Ba3CoRuO6 in No. 15 by r2SCAN => magnetization M 0.46 μ_B/atom
Co2Ir in No. 139 by r2SCAN (remark: not the ground state) => magnetization M 1.51 μ_B/atom
MoFeNi2P2 in No. 38, biaxial ε∥ = +1%, (001) plane by PBEsol => magnetization M 0.30 μ_B/atom
Fe6CoPt in P4/mmm, +1% biaxial strain in the (001) plane, other dimensions held by PBEsol => magnetization M 2.28 μ_B/atom
Fe4Co3Ni in Pmm2, -1% biaxial strain in the (010) plane by PBEsol => magnetization M 1.87 μ_B/atom
β-iron phosphate by PBEsol (remark: not the ground state) => magnetization M 0.83 μ_B/atom
NiCuAl in F-43m, on the lattice of PtCuAl by PW91 => magnetization M 0.00 μ_B/atom
Fe2Co3Ni3 in No. 47 by PBEsol => magnetization M 1.47 μ_B/atom
Fe3Ni in No. 221, lattice parameters set to Fe3Pt values by PBEsol => magnetization M 2.19 μ_B/atom
inverse Heusler Fe2NiSi, P = 20 GPa by PBEsol => magnetization M 1.03 μ_B/atom [lab value: Fe2NiSi (inverse Heusler, Hg2CuTi type, F-43m) at ambient pressure: saturation moment per atom = 1.025 μB (SQUID magnetometry)]
VPtSSe3 in No. 156, biaxial ε∥ = -1.5%, (0001) plane by PBE+D3(BJ) => magnetization M 0.20 μ_B/atom
ordered CoGe0.5Si0.5 in No. 123 by PBE => magnetization M 0.24 μ_B/atom
ordered EuSe0.5Te0.5 in No. 123 by PBEsol => magnetization M 3.48 μ_B/atom
Pt2MnGa in No. 225, lattice parameters set to Co2MnGa values by r2SCAN => magnetization M 1.00 μ_B/atom
Sn2SbVO6 in No. 25, lattice parameters set to Sn2SbNbO6 values by HSE06 => magnetization M 0.08 μ_B/atom
GdLaCu2Ge4 in Immm by PBE+U => magnetization M 0.00 μ_B/atom